DFT results

DFT (PBEsol) predicts that SrRb2B3CN2 in C2 has an incompressibility of 39 GPa.

DFT (r2SCAN) predicts that Zr15GeO32 in P1 has an incompressibility of 200 GPa.

DFT (r2SCAN) predicts that HP1-SiS2 in P21/c has an incompressibility of 12 GPa.

r²SCAN+rVV10 predicts that Hf3KO2N2 in R-3m has an incompressibility of 174 GPa.

r²SCAN+rVV10 gives BeAg2SiSe2S2 in P1 an incompressibility of 70 GPa.

r²SCAN+rVV10 gives Sc4C3 in Cmmm an incompressibility of 119 GPa. Experimentally, Sc4C3 (I-43d) has a bulk modulus of 157 GPa.

DFT (r2SCAN) predicts that Zr4Ge3Si in Pmm2 has an incompressibility of 137 GPa.

r²SCAN+rVV10 gives (CO2)(TeF6) in P2/m an incompressibility of 12 GPa.

DFT (r2SCAN) gives Ni3CoH4 in Pm-3m an incompressibility of 186 GPa.

r²SCAN+rVV10 gives ZnTi2CsSb5 in Cmmm an incompressibility of 30 GPa.

DFT (r2SCAN) predicts that InTaOs2 in Fm-3m has an incompressibility of 270 GPa.

DFT (PBEsol) predicts that Zr7Mg2C3N6 in P-31m has an incompressibility of 223 GPa.

r²SCAN+rVV10 predicts that Mg25Sn2As14 in P1 has an incompressibility of 53 GPa.

DFT (r2SCAN) gives PtRu in R-3m an incompressibility of 294 GPa.

DFT (r2SCAN) gives W3TaRu4Ba8O24 in Pm-3m an incompressibility of 174 GPa.

DFT (r2SCAN) predicts that Al8Sc2Mg3Te8S10 in R-3m has an incompressibility of 22 GPa.

DFT (r2SCAN) gives Pt2Ni4W3 in P21/m an incompressibility of 288 GPa.

DFT (r2SCAN) predicts that HfAl2MgN4 in R-3m has an incompressibility of 194 GPa.

DFT (r2SCAN) gives Ca3SrO4 in Pm-3m an incompressibility of 109 GPa.

DFT (r2SCAN) predicts that W2HgS4 in P-3m1 has an incompressibility of 41 GPa.

DFT (r2SCAN) predicts that In2NiZn21Te24 in Pm has an incompressibility of 49 GPa.

r²SCAN+rVV10 predicts that Sc2BiSbO8 in Cm has an incompressibility of 180 GPa.

DFT (r2SCAN) predicts that Sc2Zr3S9 in C2/m has an incompressibility of 43 GPa.

DFT (r2SCAN) gives TiPbBa2O6 in R-3m an incompressibility of 149 GPa.